{"compound": "Co5Ni3Pt7", "space_group": "Cmmm", "method": "DFT (r2SCAN)", "remark": "the magnetic order is undecided", "total magnetic moment per atom [μB/atom]": 1.0}
{"compound": "iron tellurate", "space_group": "P4_2/mnm, No. 136", "method": "DFT (r2SCAN)", "volume per atom [Å3/atom]": 11, "experiment": "volume = 10.69 Å³/atom (diffraction)"}
{"compound": "defect chalcopyrite mercury indium selenide", "method": "r²SCAN+rVV10", "total magnetic moment per atom [μB/atom]": 0.0}
{"compound": "pyrite-type PtP2", "space_group": "Pa-3", "method": "DFT (r2SCAN)", "volume per atom [Å3/atom]": 16, "experiment": "volume = 15.40 Å³/atom (diffraction)"}
{"compound": "Ba9Ge3N10", "space_group": "P6_3/m, No. 176", "system": "compare: mixture", "method": "LDA against the same mixture relaxed again", "LDA energy relative to the mixture of competing phases [meV/atom]": 76}
{"compound": "TiFeCo2", "space_group": "Fm-3m", "method": "DFT (r2SCAN)", "bulk elastic modulus [GPa]": 180}
{"compound": "LaB2C", "space_group": "Pmma, No. 51", "method": "DFT (r2SCAN)", "G [GPa]": 103, "modulus of elasticity in tension [GPa]": 248}
{"compound": "Hf11Sn2N10", "space_group": "P-6m2", "method": "DFT (r2SCAN)", "G [GPa]": 115, "modulus of elasticity in tension [GPa]": 289}
{"compound": "ordered Zr2Se0.5S0.5", "space_group": "P4mm, No. 99", "method": "r²SCAN, with faces that a learned potential relaxed and DFT didn't", "5 nm particle formation energy from slabs optimized with a machine learning potential rather than DFT [eV atom⁻¹]": -0.868}
{"compound": "AgCd2AlO4 (101) surface", "space_group": "I-42m, No. 121", "method": "DFT (r2SCAN)", "VBM depth below vacuum [eV]": 5.8}
{"compound": "Rb2LiLaH6", "space_group": "Fm-3m, No. 225", "method": "DFT (r2SCAN)", "mass per unit volume [g/cm^3]": 2.93, "formation energy ΔE_cp relative to the most competing phases [meV/atom]": 189, "energy of cohesion [eV atom⁻¹]": 2.38}
{"compound": "CuGe64", "space_group": "R-3m, No. 166", "method": "DFT (r2SCAN)", "volume per atom [Å3/atom]": 23}
{"compound": "CaLaAlTiO6 (001) surface", "space_group": "Pc, No. 7", "method": "DFT (r2SCAN)", "surface energy per unit area [J m-2]": 1.5}
{"compound": "Sr2LaAlO5", "space_group": "C2", "method": "an estimate of Ce³⁺'s light (r²SCAN+U ΔSCF and a learned potential's force constants, scaled to measurement)", "predicted energy of the 5d–4f luminescence of Ce³⁺ [eV]": 2.36}
{"compound": "RaBaWO5", "space_group": "Pnma", "system": "ion: O, by: vacancy, directions: 1", "method": "r²SCAN (on a learned potential's structures, which DFT didn't relax again where its forces were small, with any size correction from that potential's own relaxations)", "E_m(V_O) along the lowest-barrier path [eV]": 0.03}
{"compound": "tin disulfide", "space_group": "Imma, No. 74", "method": "r²SCAN+rVV10", "ΔE_f [eV atom⁻¹]": -0.3, "experiment": "SnS2 (berndtite, P-3m1): formation enthalpy = -36.7 kcal/mol"}
{"compound": "K3In2AlTe6", "space_group": "I4/mcm, No. 140", "method": "r²SCAN+rVV10", "volume per atom [Å3/atom]": 33}
{"compound": "TlCu3S2", "space_group": "C2/m, No. 12", "method": "r²SCAN+rVV10", "volume per atom [Å3/atom]": 18}
{"compound": "VFe7Co4", "space_group": "Immm, No. 71", "method": "DFT (r2SCAN)", "mass per unit volume [g/cm^3]": 8.09, "formation energy ΔE_cp relative to the most competing phases [meV/atom]": 31, "energy of cohesion [eV atom⁻¹]": 4.84, "D(E_F) [per eV per atom]": 0.34}
{"compound": "Rh3SnGe2", "space_group": "P6/mmm", "method": "DFT-LDA", "G [GPa]": 94, "modulus of elasticity in tension [GPa]": 242}
{"compound": "K2HgTe", "space_group": "Fm-3m, No. 225", "method": "r²SCAN+rVV10", "mass per unit volume [g/cm^3]": 4.90, "formation energy ΔE_cp relative to the most competing phases [meV/atom]": 3, "energy of cohesion [eV atom⁻¹]": 2.17}
{"compound": "GaV4Te4Se4", "space_group": "F-43m, No. 216", "method": "r²SCAN+rVV10", "volume per atom [Å3/atom]": 23}
{"compound": "RhIr3GaGe3 (001) surface", "space_group": "Pm, No. 6", "method": "RPBE", "adsorption energy of atomic hydrogen at the GGA-RPBE level [eV]": -0.55, "DFT-RPBE OH adsorption energy [eV]": -0.17, "RPBE adsorption energy of H relative to that of OH [eV]": -0.39}
{"compound": "CeHf6N9", "space_group": "R-3", "method": "DFT (PBEsol)", "ΔE_f [eV atom⁻¹]": -1.7}